According to hybrid DFT (HSE06), Cs2AgBiCl6 double perovskite in Fm-3m (-2.25% biaxial strain in the (001) plane) has a computed smallest valence-to-conduction band gap at the same k-point of 3.831 eV, a harmonic mean of the directional hole effective masses of 0.404 m_e, an E_strain of 4.589 meV/atom and an average in-plane normal stress (+ tensile, − compressive) of -1.063 GPa.
According to r²SCAN0, trigonal In3Al2BP6 in P3m1, No. 156 (under an applied pressure of 1.5 GPa) has a computed smallest valence-to-conduction band gap at the same k-point of 1.409 eV.
According to DFT (LDA), orthorhombic Cd3CaO4 in Cmmm, No. 65 (remark: doubtful: the gap is so narrow that the bands may be crossed or inverted) has a computed smallest valence-to-conduction band gap at the same k-point of 0.090 eV.
According to hybrid DFT (HSE06), tetragonal MgTiO3 in P4mm, No. 99 has a computed smallest valence-to-conduction band gap at the same k-point of 4.922 eV. When MgTiO3 (geikielite, R-3) is measured, the band gap is 3.7 eV.
At the DFT (r2SCAN) level, orthorhombic Mg2TiO4 in Imma, No. 74 (under an applied pressure of 16 GPa) shows a computed smallest valence-to-conduction band gap at the same k-point of 3.859 eV.
According to hybrid DFT (HSE06), monoclinic ordered Mg0.4Cd0.4Hg0.2Te in Cm, No. 8 (+2% biaxial (001) strain at constant perpendicular cell length) has a computed smallest valence-to-conduction band gap at the same k-point of 1.587 eV.
According to rSCAN, orthorhombic Cs2Cu2HfTe4 in C222, No. 21 has a computed smallest valence-to-conduction band gap at the same k-point of 1.478 eV.
At the DD-r²SCANH level, CaO shows a computed smallest valence-to-conduction band gap at the same k-point of 6.943 eV. As measured, it has a smallest direct gap of 7.08 eV (assigned to Γ though others put the least direct gap at X, at an unstated temperature).